{"compound": "Ta2Pt", "space_group": "I4/mmm", "method": "EAM (force field)", "remark": "doubtful: it relaxed to a cell whose proportions differ from the given one's by over 8%; without LO-TO splitting", "ω_max(Γ) [cm-1]": 133}
{"compound": "Sr2LaNbO6", "space_group": "R-3", "method": "DFT (r2SCAN)", "remark": "without LO-TO splitting", "ω_max(Γ) [cm-1]": 757}
{"compound": "CsK2Rb2F5", "space_group": "C2/m", "system": "under uniaxial strain of -2% in the [001] direction", "method": "DFT (PBEsol)", "remark": "without LO-TO splitting", "ω_max(Γ) [cm-1]": 243}
{"compound": "WRu3Al2", "space_group": "P4/mmm", "system": "+2% biaxial strain in the (100) plane", "method": "DFT (PBEsol)", "remark": "without LO-TO splitting", "ω_max(Γ) [cm-1]": 339}
{"compound": "Ga6N2P2SbAs", "space_group": "P1", "system": "lattice fixed to that of Al6N2P2SbAs", "method": "DFT (r2SCAN)", "remark": "without LO-TO splitting", "ω_max(Γ) [cm-1]": 607}
{"compound": "Cu4ZnAl", "space_group": "C2/m", "method": "DFT (PBEsol)", "remark": "without LO-TO splitting", "ω_max(Γ) [cm-1]": 317}
{"compound": "BaPtTe", "space_group": "P-6m2", "method": "PET-OMat-S (machine-learned potential)", "remark": "without LO-TO splitting", "ω_max(Γ) [cm-1]": 123}
{"compound": "InAl3As2Sb2", "space_group": "R3m", "system": "at 1.5 GPa", "method": "PET-OMAD-S (machine-learned potential)", "remark": "without LO-TO splitting", "ω_max(Γ) [cm-1]": 359}
{"compound": "Sn7C", "space_group": "Pmm2", "system": "under uniaxial strain of +0.75% in the [001] direction", "method": "SevenNet-l3i5 (machine-learned potential)", "remark": "without LO-TO splitting", "ω_max(Γ) [cm-1]": 411}
{"compound": "MgYAu2Zn2", "space_group": "P-3m1", "method": "DFT (PBEsol)", "remark": "without LO-TO splitting", "ω_max(Γ) [cm-1]": 250}
{"compound": "ZrP2O6F2", "space_group": "P-3m1", "system": "+3% biaxial strain in (0001), no Poisson relaxation", "method": "SevenNet-0+D3(BJ) (machine-learned potential)", "remark": "without LO-TO splitting", "ω_max(Γ) [cm-1]": 1048}
{"compound": "SrO", "space_group": "P63/mmc", "lab value": "SrO (Fm-3m): highest zone-centre phonon 224.2 cm⁻¹ (TO mode)", "method": "DFT (PBEsol)", "remark": "without LO-TO splitting", "ω_max(Γ) [cm-1]": 470}